formula & symmetry & case & lab value & method & remark & result \\
\hline
Mn$_{9}$B$_{2}$Ge$_{4}$ & I$\bar{4}$2m, tetragonal & - & - & PBE & - & formation enthalpy -0.18 eV atom⁻¹ \\
ZnHgTe$_{2}$ & P6$_{3}$mc, hexagonal & - & - & PBE & - & theoretical density 6.534 g/cc; mean distance to the closest neighbouring atom 2.731 Å; unit-cell parameter a 4.533 Å; c-axis length 14.88 Å; mean distance between the mercury site and the 4 closest atoms 2.846 Å \\
ZrHf$_{3}$O$_{8}$ & Pmm2, orthorhombic & biaxial ε$_{∥}$ = +2.4%, (100) plane & - & HSE06@PBE & - & computed lowest direct band-gap energy E$_{dir}$ 6.322 eV \\
CuAg & P3m1, trigonal & biaxial ε$_{∥}$ = -2.25%, (11$\bar{2}$0) plane & - & r2SCAN & - & lattice strain perpendicular to the (11$\bar{2}$0) planes 2.876 % \\
MoNbO$_{5}$ & Amm2, orthorhombic & - & - & LDA & - & total magnetic moment per atom 0.00 μB per atom \\
In3Au2AlSb6 & C222 & - & - & r2SCAN & - & volume 32.1 Å³/atom \\
B1 AlSb & - & - & AlSb (sphalerite, F-43m): formation enthalpy = -12.44 kcal/mol (298 K, extrapolated from 800 K with constant ΔCp, solid-electrolyte emf) & PET-MAD-S 1.6 (machine-learned potential) & - & formation enthalpy 0.04 eV atom⁻¹ \\
AlGa$_{2}$BN$_{4}$ & Pm, monoclinic & - & - & PBEsol & - & volume 9.6 Å³/atom \\
Hg$_{3}$Mg$_{3}$BeS$_{7}$ & R3m, rhombohedral & - & - & LDA & - & hole eff. mass (directional harmonic avg.) 0.310 m_0 \\
rhombohedral AlLaO$_{3}$ & R$\bar{3}$c, rhombohedral & biaxial ε$_{∥}$ = +1%, (0001) plane & - & PET-OMat-S+D3(BJ) (machine-learned potential) & - & lowest ω$_{opt}$(Γ) (< 0 if imaginary) -27.71 cm-1 \\
Ga$_{2}$InBSb$_{4}$ & Pmm2, orthorhombic & - & - & PBEsol & - & formation enthalpy 0.15 eV atom⁻¹ \\
TiZrSrBaO$_{6}$ & Pmm2, orthorhombic & - & - & PBEsol & doubtful & hole eff. mass (directional harmonic avg.) 1.257 m_0 \\
TiTaC2 & R3m & - & - & TPSS & - & mean density of states in a window of roughly ±0.2 eV centred on E$_{F}$ 0.346 states/eV per atom; average electron speed at the Fermi level 5.005 10⁵ m/s \\
TiHfSr$_{2}$O$_{6}$ & P4/mmm, tetragonal & uniaxial [100] strain of -1% & - & PET-OMat-S (machine-learned potential) & - & strain energy 0.997 meV/atom; uniaxial stress σ (positive in tension) -2.454 GPa \\
ZnPbSeTe & R3m, rhombohedral & - & - & PBE & - & volume 30.4 Å³/atom \\
GeBr$_{4}$ & P$\bar{4}$3m, cubic & biaxial ε$_{∥}$ = +1.5%, (001) plane & - & LDA & - & electron effective mass m* 0.36 m_0 \\
4H-SnSe2 & P63mc & -4.5% biaxial strain in the (0001) plane & unstrained SnSe2 (P-3m1): band gap = 1.05 eV (approximate value) & r²SCAN+D3(BJ) & - & computed bandgap 0.35 eV \\
Ga$_{2}$InScO$_{6}$ & Cm, monoclinic & - & - & PBE & - & computed lowest direct band-gap energy E$_{dir}$ 1.900 eV \\
Sc2CuS3Se & P-6m2 & +1.5% uniaxial strain along [11-20], other dimensions held & - & PBE+D3(BJ) & - & mean distance to the closest neighbouring atom 2.438 Å; shortest bond length from S to its first coordination sphere 2.180 Å; maximum first-shell S–neighbour separation r$_{max}$ 2.477 Å \\
BiPrTe$_{2}$Cl$_{2}$ & P4mm, tetragonal & uniaxial [110] strain of +1% & - & PBE+D3(BJ) & - & unit-cell parameter a 4.483 Å; c-axis length 8.220 Å; theoretical density 6.794 g/cc; mean distance to the closest neighbouring atom 2.922 Å; shortest bond length from Bi to its first coordination sphere 2.941 Å; maximum first-shell Bi–neighbour separation r$_{max}$ 3.309 Å \\
PdZrGeSi & Pm, monoclinic & - & - & PBEsol & - & theoretical density 7.431 g/cc; mean distance to the closest neighbouring atom 2.574 Å; unit-cell parameter a 6.239 Å; lattice parameter b 3.033 Å; c-axis length 7.046 Å; conventional unit-cell parameter β 90.07 ° \\
TiSi4C5 & R3m & - & - & PET-OMat-S (machine-learned potential) & - & Voigt–Reuss–Hill shear modulus 120.4 GPa; E$_{Hill}$ 298.9 GPa; elastic constant C$_{11}$ 407.9 GPa; elastic constant C$_{12}$ 98.35 GPa; elastic constant C$_{13}$ 73.10 GPa; elastic constant C$_{33}$ 426.4 GPa \\
InZnScO$_{4}$ & R3m, rhombohedral & - & - & MACE-MPA-0 (machine-learned potential) & - & Voigt–Reuss–Hill shear modulus 48.06 GPa; E$_{Hill}$ 128.9 GPa; elastic constant C$_{11}$ 226.1 GPa; elastic constant C$_{12}$ 145.1 GPa; elastic constant C$_{13}$ 82.37 GPa; elastic constant C$_{33}$ 174.8 GPa \\
PbCsBr$_{2}$I & Amm2, orthorhombic & - & - & r2SCAN & - & hole eff. mass (directional harmonic avg.) 0.169 m_0 \\
CeB3C3 & R3m & -1.5% biaxial strain in the (0001) plane & - & r2SCAN & doubtful: the cells may be in different spin or electronic states, so their differences needn't come from the stated change & mean density of states in a window of roughly ±0.2 eV centred on E$_{F}$ 0.444 states/eV per atom \\
InAl$_{5}$As$_{6}$ & P31m, trigonal & - & - & RPBE & - & hole eff. mass (directional harmonic avg.) 0.230 m_0 \\
Ti$_{3}$NbSi$_{2}$Ge$_{2}$ & Pmm2, orthorhombic & biaxial ε$_{∥}$ = +1.6%, (001) plane & - & r2SCAN & - & mean density of states in a window of roughly ±0.2 eV centred on E$_{F}$ 0.461 states/eV per atom; strain energy 6.845 meV/atom; average of the two in-plane principal stresses (tension taken as positive) 4.538 GPa \\
Sn$_{2}$CuAu & P$\bar{3}$m1, trigonal & uniaxial [1$\bar{1}$00] strain of -4.5% & - & PBE & - & mean ε$_{trans}$ 1.760 % \\
TiNi2In & Fm-3m & - & - & MACE-MPA-0 (machine-learned potential) & - & volume 14.4 Å³/atom \\
WC-type MoN & P-6m2 & +1.5% biaxial strain in the (0001) plane & - & PBEsol & - & mean density of states in a window of roughly ±0.2 eV centred on E$_{F}$ 0.542 states/eV per atom; average electron speed at the Fermi level 6.215 10⁵ m/s; strain energy 8.966 meV/atom; average of the two in-plane principal stresses (tension taken as positive) 9.554 GPa \\
Ga$_{2}$SeS & R3m, rhombohedral & - & GaSe0.5S0.5 (alloy, layered hexagonal, P63/mmc): highest zone-centre phonon = 340 cm⁻¹ (Raman spectroscopy) & PBE+D3(BJ) & without LO-TO splitting & highest optical phonon frequency at Γ 339 cm-1 \\
NiPdSi2 & P21 & - & - & PBEsol & - & mean density of states in a window of roughly ±0.2 eV centred on E$_{F}$ 0.297 states/eV per atom \\